Calculated properties

Within HSE06, Ag1 Cd1 Cs1 Te2 (space group I-4m2) is found to have a calculated Eg of 1.86 eV.
Within PBE, O2 Pb1 (space group P321) is found to have a magnetic moment of 0.00 μB per atom.
Ni1 P3 Si2 (space group Imm2) was studied in PBE, where its mass per unit volume equals 3.29 g/cm3, its energy above the convex hull of competing phases equals 4 meV/atom, its energy of cohesion equals 4.34 eV per atom and its N(EF) equals 0.23 per eV per atom.
Cd1 Mg3 S4 (space group Pmn2_1) (compare: mixture) was studied in LDA, where its V0 (LDA) equals 22.34 Å^3/atom and its LDA-calculated formation enthalpy ΔHf at 0 K equals -1.256 eV per atom.
Within HSE06+D3, I1 Ir1 La1 (space group P-3m1) is found to have a formation energy from the elements of -1.18 eV per atom.
Gd2 Rh1 Tl8 (space group P4/mmm) was studied in r2SCAN, where its mass per unit volume equals 12.09 g/cm3, its energy above the convex hull of competing phases equals 27 meV/atom, its energy of cohesion equals 2.99 eV per atom and its N(EF) equals 0.45 per eV per atom.
monoclinic BaCO3 was studied in PBE, where its formation energy from the elements equals -2.28 eV per atom. As measured, BaCO3 (Pnma) has a formation enthalpy of -1218.8 kJ/mol (298 K).
B2 Be2 Ca1 O6 (space group C2/c) was studied in r2SCAN, where its formation energy from the elements equals -2.91 eV per atom.
Cu1 Mn5 Na4 O10 (space group P-1) was studied in r2SCAN+U, where its average volume per atom equals 10.7 Å^3/atom.
Within r2SCAN+U, Li17 Mn7 O25 Se1 (space group Cm) is found to have a formation energy from the elements of -2.10 eV per atom.
BaCaHg2O4 (space group R-3m) was studied in HSEsol, where its average volume per atom equals 19.8 Å^3/atom.
Within r2SCAN, Cr1 Hf1 Li1 Se4 (space group P2/m) is found to have a largest atomic magnetic moment of 2.93 Bohr magnetons, a spontaneous magnetization of 0.00 T and an energy by which FM order is favored over the best competing order of -8 meV per magnetic atom.
As1 Se2 Zr2 (space group R-3m) was studied in r2SCAN+rVV10, where its magnetic moment equals 0.00 μB per atom.
Within r2SCAN+rVV10, elpasolite Cs2NaBiF6 is found to have a magnetic moment of 0.00 μB per atom.
Within PBE0, Li2 O3 Si1 (space group Cmc2_1) is found to have a calculated smallest direct band-gap energy Eg,dir of 8.24 eV, a mass per unit volume of 2.54 g/cm3 and an energy above the convex hull of competing phases of -38 meV/atom. In experiments on it, the density is 2.52 g/cm³.
Within r2SCAN, Au2 Gd1 Sn1 (space group Fm-3m) is found to have a calculated Eg of 0.00 eV.
Within r2SCAN+rVV10, Mg2CdAs2 (space group Cm) is found to have a shear modulus of 16 GPa and a modulus of elasticity in tension of 45 GPa.
Within r2SCAN, F4 Na1 Ti1 (space group Pbcn) is found to have an average volume per atom of 13.1 Å^3/atom. As measured, it has a volume of 13.21 Å³/atom (diffraction).
cubic MgZrF6 was studied in PBE0, where its calculated smallest direct band-gap energy Eg,dir equals 10.02 eV, its mass per unit volume equals 2.99 g/cm3 and its energy above the convex hull of competing phases equals -48 meV/atom.
Within r2SCAN, stibnite Sb2S3 (space group Pnma) is found to have an electronic part of the relative permittivity at the r²SCAN level of 11.16. Experimentally, it has an electronic permittivity of 7.2 (in the basal plane, 320 K, infrared reflectance).
Within HSE06, Hf2 In1 Nb1 O8 (space group P1) is found to have a calculated smallest direct band-gap energy Eg,dir of 4.86 eV.
Be2 H6 Li1 Rb1 (space group C2) was studied in r2SCAN, where its mass per unit volume equals 1.62 g/cm3 and its energy of cohesion equals 2.68 eV per atom.
Within HSE06, KTaTe3 (space group P63/mmc) is found to have a calculated Eg of 0.00 eV.
Within r2SCAN, NaCu2F6 (space group C2/c) is found to have a largest atomic magnetic moment of 1.05 Bohr magnetons, a spontaneous magnetization of 0.00 T and an energy by which FM order is favored over the best competing order of -30 meV per magnetic atom.